DFT results

At the r²SCAN level, a (110) slab of cubic Th4Os3 (space group I-43d, cubic) shows a surface energy of 1.21 J/m².
According to r2SCAN+rVV10, trigonal GaAsSe3 (space group P3m1, trigonal) has a D_calc of 5.20 g/cc, a decomposition energy (negative if stable) of 66 meV atom⁻¹ and an E_coh of 3.19 eV/atom.
According to r2SCAN+rVV10, orthorhombic Li2PbTeO6 (space group Pnn2, orthorhombic) has a D_calc of 6.47 g/cc, a decomposition energy (negative if stable) of -5 meV atom⁻¹ and an E_coh of 4.12 eV/atom.
According to a Pourbaix diagram (r2SCAN, with tabulated energies of ions and oxides), Hf2NbOs4Ga (space group P4/mmm) (pH: 1) has a ΔG_pbx (pH 1, 0.3 V) of 2.30 eV/atom, an atomic fraction lost to dissolution or gas evolution at pH 1 and 0.3 V (excluding O and H) of 12 % and a V(O-containing solid products)/V(parent) at pH 1, E = 0.3 V of 0.9.